Computed values

When HgAlSCl (P3m1) is calculated with rVV10 (remark: without LO-TO splitting), the highest zone-center phonon frequency is 568 cm⁻¹. When In4Al2AsSb5 (P3m1) (+2% (0001) biaxial strain) is calculated with PET-OMat-S (machine-learned potential), the volume is 34.2 Å³ per atom. When CaZn2 (Fd-3m) is calculated with r2SCAN+SOC, the density of states within about 0.2 eV of the Fermi level is 0.474 states/eV per atom. When wolframite NiWO4 (-2% (001) biaxial strain) is calculated with hybrid DFT (HSE06) (remark: not the ground state), the lowest optical phonon at the zone centre (negative if imaginary) is 97.05 cm⁻¹. When PtAg3 (Pm-3m) ([111] axis strained uniaxially by +2%) is calculated with AM05, the density of states within about 0.2 eV of the Fermi level is 0.317 states/eV per atom, the mean Fermi velocity is 8.703 10⁵ m/s, the energy relative to the unstrained cell is 2.870 meV/atom and the uniaxial stress, positive in tension is 3.162 GPa. We ran PET-MAD-S 1.6 (machine-learned potential) on CsAuF6 (R-3m) (-1% (0001) biaxial strain) (remark: without LO-TO splitting) and found that its highest zone-center phonon frequency is 617 cm⁻¹. Measurements on unstrained CsAuF6 (R-3) find a highest zone-centre phonon of 640 cm⁻¹ (powder, infrared absorption). When SrIrNiZn (R3m) is calculated with DFT (PBEsol), the density of states within about 0.2 eV of the Fermi level is 0.564 states/eV per atom, the mean Fermi velocity is 3.553 10⁵ m/s, the shear modulus (Hill average) is 33.31 GPa, the Young's modulus (Hill average) is 88.12 GPa, the elastic constant C11 is 204.6 GPa and the elastic constant C12 is 94.10 GPa. We ran SevenNet-l3i5 (machine-learned potential) on YCuOSe (P4/nmm) and found that its lowest optical phonon at the zone centre (negative if imaginary) is 50.18 cm⁻¹. When ScZr2PdCu2Al3 (Amm2) is calculated with HSEsol, the density of states within about 0.2 eV of the Fermi level is 0.466 states/eV per atom. When Au3Ag4 (Immm) (+1.2% uniaxial strain along [010]) is calculated with EAM (force field), the lowest optical phonon at the zone centre (negative if imaginary) is 33.32 cm⁻¹. When In6P3AsSb2 (P3m1) is calculated with GAM, the volume is 30.9 Å³ per atom. When RbKBaSrI6 (R3) is calculated with DFT (r2SCAN), the mean electronic relative permittivity is 2.885, the long-wavelength refractive index (mean over directions) is 1.698 and the birefringence (extraordinary less ordinary index) is -0.004.